Simulation summary

weberite calcium pyroantimonate
functional: r²SCAN
highest mode slope: 6.7 cm-1/GPa
highest mode Gruneisen parameter: 1.24
least Gruneisen parameter of modes from 50 cm-1: -0.3
bulk modulus: 155 GPa
observed: bulk modulus = 154.6 GPa (295 K, high-pressure X-ray diffraction to 9.23 GPa)

Cu2HgSiSeS3 (space group Cm)
functional: r²SCAN
mean electronic permittivity: 8.92

CsYSe4 (space group P4/nbm)
functional: r2SCAN+rVV10
rms displacement along one axis at 298 K (Cs): 0.152 Å
rms displacement along one axis at 298 K (Y): 0.103 Å
rms displacement along one axis at 298 K (Se): 0.112 Å

CaTi2F10 (space group C2)
functional: r²SCAN
spontaneous polarisation: 4.0 μC/cm²
switching barrier upper bound: 2.1 meV/atom
polar well depth upper bound: 2.1 meV/atom
ideal switching field upper bound: 9.5 MV/cm
non-polar reference's energy above the crystal: 2.1 meV/atom

Bi2Cu2O2TeS (space group P4mm), electrons
functional: HSE06 with spin–orbit coupling
highest power factor over relaxation time (with a coefficient of at least 100 microvolt per K, 300 K): 4.6 ×10¹⁰ W/(m K² s)
highest power factor over relaxation time (with a coefficient of at least 100 microvolt per K, 600 K): 11 ×10¹⁰ W/(m K² s)
highest power factor over relaxation time (with a coefficient of at least 100 microvolt per K, 900 K): 31 ×10¹⁰ W/(m K² s)

NaLuP2S6 (space group P-1)
functional: r²SCAN
rms displacement along one axis at 298 K (Na): 0.200 Å
rms displacement along one axis at 298 K (Lu): 0.125 Å
rms displacement along one axis at 298 K (P): 0.106 Å
rms displacement along one axis at 298 K (S): 0.128 Å

BaN (space group C2/m)
functional: r2SCAN+rVV10
mean on site force constant (Ba): 85 N/m
mean on site force constant (N): 201 N/m

Ag3SnP7 (space group P2_1/m), p-type conduction
functional: HSE06 with spin–orbit coupling
highest power factor over relaxation time (300 K): 8.6 ×10¹⁰ W/(m K² s)
highest power factor over relaxation time (600 K): 25 ×10¹⁰ W/(m K² s)
highest power factor over relaxation time (900 K): 40 ×10¹⁰ W/(m K² s)